Simulation summary

- tausonite (strontium titanate), +0.5% strain applied along the [111] axis: HSE06 hybrid DFT calculated minimum direct band gap 3.753 eV; vs experiment: unstrained SrTiO3 (cubic perovskite, Pm-3m): smallest direct gap = 3.77 eV (single crystal, 300 K, spectroscopic ellipsometry)
- KGe₃P₃ in Pmc2₁, +2.4% (001) biaxial strain, out-of-plane dimension fixed: HSE03 calculated minimum direct band gap 1.591 eV